Li2SnBr4 (#12) | r²SCAN+rVV10 | b-axis hole effective mass 0.56 m₀ | m* of holes at 4° from the a-axis 0.61 m₀ | effective hole mass along a direction tilted 4° from the normal to the a–b plane 8.0 m₀
Cs2H2As2O7 (#15) | r²SCAN | effective hole mass 6° away from the [10−1] direction 4.0 m₀ | b-axis hole effective mass 16 m₀ | effective hole mass 15° away from the [101] direction 36 m₀
C7H5AgN4 (#14) | r²SCAN+rVV10 | hole mass 12° off the c-axis 16 m₀ | b-axis hole effective mass 48 m₀
FrSr2Nb3O10 (#123) | r²SCAN | in-plane (ab) hole effective mass 2.3 m₀ | hole eff. mass (c direction) 24 m₀
SrTb2S4 (#62) | r²SCAN | effective hole mass parallel to a 0.52 m₀ | hole eff. mass (c direction) 1.4 m₀ | b-axis hole effective mass 2.5 m₀
RbLiHfO3 (#63) | r²SCAN | effective hole mass parallel to a 2.3 m₀ | hole eff. mass (c direction) 5.2 m₀ | b-axis hole effective mass 18 m₀
Ag2FeGeS4 (#82) | r²SCAN | in-plane (ab) hole effective mass 3.2 m₀ | hole eff. mass (c direction) 2.4 m₀
Rb2Li2CeTe4 (#12) | r²SCAN+rVV10 | b-axis hole effective mass 1.4 m₀ | m* of holes at 6° from the a-axis 1.8 m₀ | effective hole mass along a direction tilted 6° from the normal to the a–b plane 5.2 m₀
C20H15N2OP (P-1) | r²SCAN+rVV10 | effective mass of holes at 10° to the b-axis 5.6 m₀
Na2TlGdI6 (#5) | r²SCAN+rVV10 | effective hole mass along a direction tilted 15° from the normal to the a–b plane 1.0 m₀ | b-axis hole effective mass 1.4 m₀ | m* of holes at 15° from the a-axis 2.6 m₀
SnSb4O12 (I4/mmm) | r²SCAN | in-plane (ab) hole effective mass 5.7 m₀ | hole eff. mass (c direction) 3.7 m₀
2H-WS2 (#194) | r²SCAN+rVV10 | in-plane (ab) hole effective mass 0.63 m₀ | hole eff. mass (c direction) 0.75 m₀; vs observed: WS2 (single layer, P63/mmc): hole mass = 0.39 m_e (monolayer, film, 300 K, parabolic fit of ARPES bands)
C16H14N4O2 (P-1) | r²SCAN+rVV10 | effective mass of holes at 12° to the b-axis 15 m₀ | effective hole mass 21° away from the [111] direction 31 m₀
C6H4Cl2O2 (#14) | r²SCAN+rVV10 | effective hole mass parallel to a 2.8 m₀
Pb2PtPuO6 (C2/m) | r²SCAN | hole mass 8° off the c-axis 1.3 m₀ | b-axis hole effective mass 2.0 m₀ | hole eff. mass (8° from bc-plane normal) 5.5 m₀
Ba3SiSe5 (#62) | r²SCAN+rVV10 | effective hole mass parallel to a 0.75 m₀ | hole eff. mass (c direction) 3.7 m₀ | b-axis hole effective mass 8.5 m₀